Calculated properties

Crystal	Symmetry	Case	Method	Remark	Result	measured
NaPb$_{3}$	#221	-	PBEsol	doubtful	average band velocity magnitude at E$_{F}$ 5.992 10⁵ m/s	-
diamond (C)	-	+0.5% biaxial strain in the (111) plane	PBEsol	-	atomic volume 5.7 Å3/atom	unstrained C (Fd-3m): volume 5.67 Å³/atom (323 K, diffraction)
Cd$_{2}$STe	#156	P3m1 order with 12% unlike pairs	PBEsol	-	atomic volume 29.4 Å3/atom	-
YScGa$_{4}$N$_{6}$	#8	+2.4% biaxial strain in the (001) plane, other dimensions held	GLLB-SC	-	m$_{e}$* 0.37 m_e	-
anti-Ruddlesden-Popper Ca4Sb2O	I4/mmm	+0.8% biaxial strain in the (001) plane	PBEsol	-	wavenumber of the lowest-lying optical phonon at the Brillouin zone centre (negative if imaginary) 80.23 1/cm	-
In2Sc3Al3N8	Pm	-	PBE	-	hole effective mass (harmonic mean over directions) 0.679 m_e	-
Ca$_{4}$CCl$_{4}$	#139	-	r²SCAN	-	calculated minimum vertical band gap 1.096 eV	-
cubic CsSnI$_{3}$	#221	-2.4% biaxial strain in the (111) plane	PBEsol	-	avg. in-plane stress (+ = tension) -0.469 GPa	-